With DFT (PBE), we obtain for Ba2AlNbO6 [Fm-3m] (remark: without LO-TO splitting) a maximum zone-center phonon frequency (no LO-TO splitting) of 729 1/cm.
Calculations on ZnMg2O3 [P-3m1, no. 164] ((0001) plane strained biaxially by -1%) with PET-OMat-S (machine-learned potential) (remark: without LO-TO splitting) yield a maximum zone-center phonon frequency (no LO-TO splitting) of 607 1/cm.
Calculations on In8P7Sb [Cm] with GFN1-xTB (tight binding) (remark: without LO-TO splitting) yield a maximum zone-center phonon frequency (no LO-TO splitting) of 344 1/cm.
Calculations on wurtzite BP [P63mc] (at 2.5 GPa) with PET-MAD-S 1.6 (machine-learned potential) (remark: without LO-TO splitting) yield a maximum zone-center phonon frequency (no LO-TO splitting) of 822 1/cm. When BP (zinc blende, F-43m) at ambient pressure is measured, the highest zone-centre phonon is 794 cm⁻¹ (300 K, Raman scattering).
With MACE-MPA-0 (machine-learned potential), we obtain for Ru2PbCaO6 [I-42m, no. 121] (remark: without LO-TO splitting) a maximum zone-center phonon frequency (no LO-TO splitting) of 582 1/cm.
With r2SCAN+rVV10, we obtain for stannous sulfide [P63mc, no. 186] (remark: doubtful: it relaxed to a cell whose proportions differ from the given one's by over 8%; without LO-TO splitting) a maximum zone-center phonon frequency (no LO-TO splitting) of 303 1/cm.
With GFN1-xTB (tight binding), we obtain for Ge7C [P-43m, no. 215] (remark: without LO-TO splitting) a maximum zone-center phonon frequency (no LO-TO splitting) of 311 1/cm.
With PET-OMAD-S (machine-learned potential), we obtain for HfZrTi2Si8 [Cm] (remark: without LO-TO splitting) a maximum zone-center phonon frequency (no LO-TO splitting) of 445 1/cm.
With revPBE, we obtain for B2 MgAu [Pm-3m, no. 221] (uniaxially strained by +3.6% along [001]) (remark: without LO-TO splitting) a maximum zone-center phonon frequency (no LO-TO splitting) of 180 1/cm.
With DFT (PBE), we obtain for LiCsS [P63/mmc, no. 194] (remark: without LO-TO splitting) a maximum zone-center phonon frequency (no LO-TO splitting) of 321 1/cm.
With optB88-vdW, we obtain for half-Heusler yttrium platinum antimonide (remark: without LO-TO splitting) a maximum zone-center phonon frequency (no LO-TO splitting) of 175 1/cm.
With Buckingham (force field), we obtain for anatase (titanium(IV) oxide) (uniaxially strained by -2% along [110]) (remark: without LO-TO splitting) a maximum zone-center phonon frequency (no LO-TO splitting) of 847 1/cm. In experiments on unstrained TiO2 (anatase, I41/amd), the highest zone-centre phonon is 639 cm⁻¹ (powder, Raman).
Calculations on Mo3VN2 [C2/m, no. 12] with PET-OMat-S (machine-learned potential) (remark: without LO-TO splitting) yield a maximum zone-center phonon frequency (no LO-TO splitting) of 645 1/cm.
With EAM (force field), we obtain for TiMoCoAl [Pmmm] (+3% biaxial strain in the (010) plane, other dimensions held) (remark: doubtful: it relaxed to a cell whose proportions differ from the given one's by over 8%; without LO-TO splitting) a maximum zone-center phonon frequency (no LO-TO splitting) of 269 1/cm.
With DFT (PBE), we obtain for AlGaCo [F-43m, no. 216] (remark: without LO-TO splitting) a maximum zone-center phonon frequency (no LO-TO splitting) of 281 1/cm.
With DFT-LDA, we obtain for Al3AsSb2 [Imm2] (+2.4% biaxial strain in the (001) plane) (remark: without LO-TO splitting) a maximum zone-center phonon frequency (no LO-TO splitting) of 337 1/cm.